{"compound": "ordered In0.75Ga0.25N", "space_group": "No. 8", "system": "neutral nitrogen vacancy (site 3 of 8), simulation box of 32 atoms", "method": "hybrid DFT (HSE06)", "calculated largest eigenvalue gap in the neighborhood of the Fermi level [eV]": 1.653, "calculated occupied-unoccupied gap [eV]": 0.000}
{"compound": "AgF6RbSi", "space_group": "No. 149", "system": "neutral helium interstitial, simulation box of 27 atoms", "method": "SCAN", "calculated largest eigenvalue gap in the neighborhood of the Fermi level [eV]": 3.784, "calculated occupied-unoccupied gap [eV]": 3.784}
{"compound": "ThNF", "space_group": "R-3m", "system": "Ce substituting for Th, 1 in 8", "lab value": "undoped ThNF (R-3m): band gap 3.0 eV (approximate experimental value)", "method": "hybrid DFT (HSE06)", "calculated largest eigenvalue gap in the neighborhood of the Fermi level [eV]": 2.405, "calculated occupied-unoccupied gap [eV]": 2.405}
{"compound": "LaNaSe2", "space_group": "No. 166", "system": "neutral lanthanum vacancy, simulation box of 52 atoms", "method": "SCAN0", "calculated largest eigenvalue gap in the neighborhood of the Fermi level [eV]": 2.286, "calculated occupied-unoccupied gap [eV]": 1.292, "total magnetization of the cell [μB]": 3, "largest on-site spin moment [μB]": 0.299}
{"compound": "Mo4Se5Te3", "space_group": "P1", "method": "HSE06+D3(BJ)", "calculated largest eigenvalue gap in the neighborhood of the Fermi level [eV]": 1.137, "calculated occupied-unoccupied gap [eV]": 1.137}
{"compound": "Pb4Se2SnTe3", "space_group": "No. 12", "system": "tellurium-site arsenic (site 2 of 2), 1 in every 9 substituted", "method": "DFT (LDA)", "remark": "doubtful: the cells may differ in a second way, such as a distortion that only some of them made, so their differences needn't come from the stated change", "calculated largest eigenvalue gap in the neighborhood of the Fermi level [eV]": 0.260}
{"compound": "Ba2O2S2Si", "space_group": "No. 11", "system": "sulfur-site arsenic (5-fold site), 1 in every 8 substituted", "method": "M05-2X", "remark": "doubtful", "calculated largest eigenvalue gap in the neighborhood of the Fermi level [eV]": 3.816}
{"compound": "KFeMo2O8", "space_group": "P-3", "system": "neutral Fe-on-Mo antisite, 36-atom cell", "method": "LDA+U", "calculated largest eigenvalue gap in the neighborhood of the Fermi level [eV]": 1.227, "calculated occupied-unoccupied gap [eV]": 1.227}